Computed values

Within DFT (r2SCAN), rhombohedral Pb3CdSnS5 (lead cadmium tin sulfide) [R3m, #160] (uniaxially strained by -1% along [0001]) is found to have an energy relative to the unstrained cell of 0.465 meV/atom and a uniaxial stress, positive in tension of -0.593 GPa. trigonal MgCd2S2Te [P3m1, #156] was studied in DFT (LDA), where its elastic constant C44 equals 12.98 GPa, its Poisson's ratio (Hill average) equals 0.370, its longitudinal speed of sound in a polycrystal equals 4.029 km/s, its transverse speed of sound in a polycrystal equals 1.827 km/s and its elastic Debye temperature equals 207.1 K. Within DFT (r2SCAN), tetragonal intermetallic Ti2WIn [P4/mmm, #123] is found to have a resistivity at 300 K of 33.3 μΩ cm. B3 AgBr was studied in DFT (r2SCAN), where its volume equals 30.4 Å³/atom. Experiment gives AgBr (Fm-3m) a volume of 24.07 Å³/atom (diffraction). Within HISS, pyrite-type TiO2 [Pa-3, #205] is found to have a volume of 9.3 Å³/atom. In the lab, TiO2 (P42/mnm) shows a volume of 10.39 Å³/atom (300 K, diffraction). hexagonal Cd3AlB8 (cadmium aluminum boride) [P6/mmm, #191] was studied in MS-B86bl, where its formation energy equals 0.33 eV/atom. Within DFT-PBEsol, rhombohedral intermetallic BaSrPtGa [R3m, #160] is found to have a formation energy of -0.65 eV/atom. Within DFT (r2SCAN), AgTeO [P1] (-3% biaxial strain in the (001) plane) is found to have a lowest optical phonon at the zone centre (negative if imaginary) of 25.36 cm⁻¹, a mean electronic relative permittivity of 8.573 and a long-wavelength refractive index (mean over directions) of 2.928. rhombohedral intermetallic Ta2Nb3W [R-3m, #166] was studied in PET-OMat-S (machine-learned potential), where its shear modulus (Hill average) equals 56.12 GPa, its Young's modulus (Hill average) equals 154.0 GPa, its elastic constant C11 equals 260.4 GPa, its elastic constant C12 equals 152.2 GPa, its elastic constant C13 equals 171.4 GPa and its elastic constant C33 equals 296.9 GPa. Within DFT-PBEsol, rhombohedral intermetallic NiPt [R-3m, #166] (with the lattice vectors of RuPt) (remark: without LO-TO splitting) is found to have a highest zone-center phonon of 215 cm-1. Within hybrid DFT (HSE06), orthorhombic Ge2MgSe2Te [Immm, #71] (remark: doubtful) is found to have an electron effective mass of 0.23 m_e. Mg2Sc2Ni [Fmmm] was studied in DFT (r2SCAN) (remark: doubtful: the k-mesh, or the interpolation on it, may be too coarse), where its lattice constant a equals 4.475 Å, its lattice constant b equals 4.479 Å, its lattice constant c equals 20.22 Å, its density equals 3.232 g/cm³, its mean distance to the nearest neighbour equals 2.889 Å and its mean distance from Mg to its 12 nearest neighbours equals 3.210 Å. Within r2SCAN+SOC, tetragonal intermetallic LaSc2Mg3 [P4/mmm, #123] is found to have a density of states within about 0.2 eV of the Fermi level of 1.032 states/eV per atom. Within hybrid DFT (HSE06), CsNaTeBr4Cl2 [C2] is found to have a volume of 40.7 Å³/atom. BaEu4Y [P4/mmm] (on the lattice of BaEu4Ca) was studied in DFT-PBEsol, where its magnetic moment equals 5.01 μB/atom. tetragonal intermetallic MoTiAl2 [P4/mmm, #123] was studied in HISS (remark: doubtful: differences from other cells or methods may come from unequal k-meshes, smearings or other settings; without LO-TO splitting), where its highest zone-center phonon equals 367 cm-1. Within PET-OMAD-S (machine-learned potential), rhombohedral Cd4HgSTe4 [R3m, #160] is found to have a volume of 32.3 Å³/atom. rhombohedral Mg2STe [R-3m, #166] was studied in DFT-PBEsol (remark: without LO-TO splitting), where its highest zone-center phonon equals 321 cm-1. Within rVV10, Br2ICl [C2/m] is found to have a mean distance from Cl to its 2 nearest neighbours of 2.567 Å and a mean distance from I to its 2 nearest neighbours of 2.726 Å. Within DFT-PBEsol, trigonal BeZnSeTe [P3m1, #156] (at 1 GPa) is found to have a volume of 21.9 Å³/atom. Within DFT (r2SCAN), MnRh2Ti [Fm-3m] (on the lattice of MnRh2Ga) is found to have a lowest optical phonon at the zone centre (negative if imaginary) of 211.1 cm⁻¹. orthorhombic Li2SrSnTe2Se2 [Fmm2, #42] was studied in TM, where its volume equals 27.4 Å³/atom. HfRhP [P-62m] (on the lattice of TaRhP) was studied in DFT (r2SCAN), where its mean distance to the nearest neighbour equals 2.442 Å and its mean distance from the Hf site to its 11 nearest neighbours equals 2.784 Å. BaMgAg2In [I-4m2] was studied in DFT (r2SCAN), where its density equals 6.142 g/cm³, its mean distance to the nearest neighbour equals 3.002 Å, its lattice constant a equals 4.604 Å, its lattice constant c equals 12.56 Å and its mean distance from the In site to its 4 nearest neighbours equals 2.862 Å. Within BEEF-vdW, cubic HfZr3Ir4As4 (hafnium zirconium iridium arsenide) [P-43m, #215] is found to have a transverse speed of sound in a polycrystal of 2.298 km/s and an elastic Debye temperature of 285.1 K. Zn2SnPbSb4 [I-4] (at 3 GPa) was studied in PET-OMat-S (machine-learned potential), where its lowest optical phonon at the zone centre (negative if imaginary) equals 32.48 cm⁻¹. orthorhombic intermetallic Y2Ir2Cd [Immm, #71] was studied in DFT-PBEsol, where its resistivity at 300 K equals 63.6 μΩ cm. tetragonal MgCdTe2 (magnesium cadmium telluride) [P-4m2, #115] was studied in r2SCANh, where its calculated band gap equals 2.51 eV. Within HSEsol, orthorhombic intermetallic VRh [Cmcm, #63] is found to have a volume of 12.9 Å³/atom. Measurements on VRh (P4/mmm) find a volume of 13.58 Å³/atom (diffraction). Within DFT-PBEsol, tetragonal RbNaMgCl4 (rubidium sodium magnesium chloride) [I4mm, #107] (remark: without LO-TO splitting) is found to have a highest zone-center phonon of 306 cm-1. cubic intermetallic MnAu2Ga [Fm-3m, #225] (uniaxially strained by +2.4% along [110]) was studied in SCAN+rVV10, where its density of states within about 0.2 eV of the Fermi level equals 0.354 states/eV per atom, its mean Fermi velocity equals 9.359 10⁵ m/s, its spin polarisation near the Fermi level equals -19.11 % and its largest spin moment on one atom equals 4.119 μB. CaAuGe [P63/mmc] was studied in DFT (r2SCAN), where its formation energy equals -0.72 eV/atom.